Computed values

compound, symmetry, functional, B0 [GPa], measured
magnetoplumbite-type SrCo12O19, -, DFT-r2SCAN, 228, -
Fe3InGe2, P6/mmm, DFT-r2SCAN, 118, -
LaInO, P4/nmm, r2SCAN+rVV10, 60, -
CaPd2Al3, P6/mmm, DFT-r2SCAN, 102, -
Ca2SiO4, Imma, r2SCAN+rVV10, 138, Ca2SiO4 (P21/c): bulk modulus 103 GPa (powder)
rhombohedral Cr2Se3, R-3, DFT-r2SCAN, 62, -
ScAuIn, F-43m, DFT-r2SCAN, 92, -
Nb2TcOs, Fm-3m, DFT-r2SCAN, 270, -
Co2B, I4/mcm, DFT-r2SCAN, 281, -
KSrTa2O6, P4/mmm, DFT-PBEsol, 202, -
MnNi4Zn3, I4/mmm, DFT-r2SCAN, 166, -
MnSn4, I4/mmm, DFT-r2SCAN, 55, -
α-SnWO4, -, DFT-r2SCAN, 82, bulk modulus 73.6 GPa (synchrotron powder XRD in a diamond-anvil cell)
ordered Cu3Ta0.5Nb0.5Se4, F-43m, DFT-r2SCAN, 38, -
Y20Si11Sb, Amm2, DFT-r2SCAN, 75, -
Sr2Mg2Zn15, R-3m, DFT-r2SCAN, 66, -
Ba2Ag5Al5, Cmmm, DFT-r2SCAN, 67, -
pyrochlore Gd2Mo2O7, -, DFT-r2SCAN, 199, "bulk modulus 151.8 GPa (powder, 295 K, synchrotron XRD in a diamond anvil cell)"
Fe6AlGe, P4/mmm, DFT-r2SCAN, 159, -
Ti2MoAu, P4/mmm, DFT-r2SCAN, 170, -
Ba5(AsO4)3F apatite, -, r2SCAN+rVV10, 69, -
CsPbIBr2, Pnma, r2SCAN+rVV10, 17, -
SrEu2Zn, Cmcm, r2SCAN+rVV10, 20, -
Ba3Mo2O7, I4/mmm, DFT-r2SCAN, 133, -
CaNi4Sn2, I4/mcm, r2SCAN+rVV10, 125, -
Cu3In3O8, C2/m, DFT-r2SCAN, 150, -
Ca12PdV7O32, P1, DFT-r2SCAN, 94, -
BaY2ZnO5, Pnma, DFT-r2SCAN, 138, -
La6UO12, R-3, r2SCAN+rVV10, 131, -
Zr2Cr4Si5, Ibam, DFT-r2SCAN, 125, -
V2Mo2C3, C2/m, DFT-r2SCAN, 254, -
Pa15SbN16, Im-3m, DFT-PBEsol, 215, -